When 1T-HfSe2 (P-3m1) (+3% uniaxial strain along [0001]) is calculated with optB88-vdW, the atomic volume is 26.0 Å3/atom.

When Ba6Ni5O15 (R32) is calculated with r2SCAN, the atomic volume is 13.9 Å3/atom.

We ran PET-OMat-S (machine-learned potential) on ordered FePt2Se0.5S1.5 (Cm) and found that its atomic volume is 15.3 Å3/atom.

We ran PBE0 on BeHg3Te4 (I-42m) and found that its atomic volume is 31.4 Å3/atom.

We ran PBEsol on scandium orthophosphate (Cmcm) and found that its atomic volume is 11.8 Å3/atom. In the lab, ScPO4 (I41/amd) shows a volume of 10.43 Å³/atom (diffraction).

When Cd2Mg5S4Se3 (R3m) is calculated with r2SCAN, the atomic volume is 24.8 Å3/atom.

When Ga3BN2Sb2 (Pm) is calculated with rVV10, the atomic volume is 17.9 Å3/atom.

When SnW2Se4Te2 (P3m1) is calculated with rVV10, the atomic volume is 24.9 Å3/atom.

When WGa12 (Im-3) is calculated with r2SCAN (remark: doubtful), the atomic volume is 17.7 Å3/atom.

We ran r2SCAN on ordered Ga0.25Sc0.25Al0.5N (I-4m2) and found that its atomic volume is 9.4 Å3/atom.

We ran HSE06 on Ni3PdInBi (P-6m2) and found that its atomic volume is 15.4 Å3/atom.

When CZGS (Aem2) is calculated with HSE06, the atomic volume is 18.9 Å3/atom.

We ran r2SCAN on ordered Ga0.75Al0.25As (P3m1) and found that its atomic volume is 22.8 Å3/atom.

When BeZnPb2As4 (P1) is calculated with PBEsol, the atomic volume is 24.7 Å3/atom.

We ran r2SCAN on ordered Sc2Te0.5Se2.5 (C2) and found that its atomic volume is 25.4 Å3/atom.

We ran PBEsol on Hf4Pt2In5 (P2/m) and found that its atomic volume is 20.5 Å3/atom.

When V3Si5C8 (P3m1) is calculated with PET-OMat-S (machine-learned potential), the atomic volume is 11.0 Å3/atom.

We ran r²SCAN+SOC on Cd4AgAl3 (P4/mmm) and found that its atomic volume is 19.2 Å3/atom.

When TiSTe (P2/m) is calculated with LDA, the atomic volume is 21.4 Å3/atom.

We ran r2SCAN on B1 gallium(III) antimonide and found that its atomic volume is 23.7 Å3/atom.

When Fr3RbBrCl3 (Amm2) is calculated with PBEsol, the atomic volume is 42.8 Å3/atom.

We ran HSE06 on CdRuNi2C (P4/mmm) and found that its atomic volume is 11.9 Å3/atom.

When Sr2AgCd (P21/m) is calculated with HSE06, the atomic volume is 34.8 Å3/atom.

When Sn2TiTe6 (C2/m) is calculated with rev-vdW-DF2, the atomic volume is 30.3 Å3/atom.

When BaSrCaFeSe6 (P42/mmc) is calculated with PBEsol, the atomic volume is 25.7 Å3/atom.

When C24H56BiI9N4 (P-1) (+1.5% uniaxial deformation along [010]) is calculated with PBEsol, the atomic volume is 12.6 Å3/atom. Experiment gives unstrained C24H56BiI9N4 (P-1) a volume of 12.49 Å³/atom (290 K, diffraction).

We ran PBEsol on Al3In3P2N3Sb (Pmm2) (+0.5% biaxial strain in the (100) plane) and found that its atomic volume is 18.3 Å3/atom.

When AuSn (R-3m) is calculated with WC, the atomic volume is 22.5 Å3/atom. In the lab, AuSn (P63/mmc) shows a volume of 22.35 Å³/atom (diffraction).

We ran PET-OMAD-S (machine-learned potential) on Cu3AgZn2Si2S8 (C2) and found that its atomic volume is 18.2 Å3/atom.

We ran PET-OMAD-S (machine-learned potential) on Ti5Te4 (I4/m) (under an applied pressure of 1.5 GPa) and found that its atomic volume is 20.3 Å3/atom. In experiments on Ti5Te4 (I4/m) at ambient pressure, the volume is 21.65 Å³/atom (diffraction).

We ran PET-OMat-S (machine-learned potential) on BaSr2Hg4 (Immm) and found that its atomic volume is 34.6 Å3/atom.

We ran r2SCAN on Na2TaBiS6 (R-3) and found that its atomic volume is 23.1 Å3/atom.